Simulation summary

GGA-PBEsol gives wurtzite InP (-2.4% biaxial strain in the (11-20) plane) a softest optical mode frequency at q = 0 (negative if unstable) of 44.91 1/cm.

PBEsol+DMFT gives Sc2Mn2Ni3Ru (space group Fmmm) a largest long-lived d-shell local moment in the paramagnetic state of 3.617 Bohr magnetons and a largest instantaneous d-shell magnetic moment of 3.759 Bohr magnetons.

MS-PBEl gives C54 TiGe2 (space group Fddd, orthorhombic) (-1% biaxial strain in the (001) plane) a volume of 15.6 Å³/atom. In the lab, unstrained TiGe2 (Fddd) shows a volume of 15.97 Å³/atom (diffraction).

r2SCAN+rVV10 gives tetragonal Fe2Co (space group I4/mmm, tetragonal) a volume of 11.4 Å³/atom.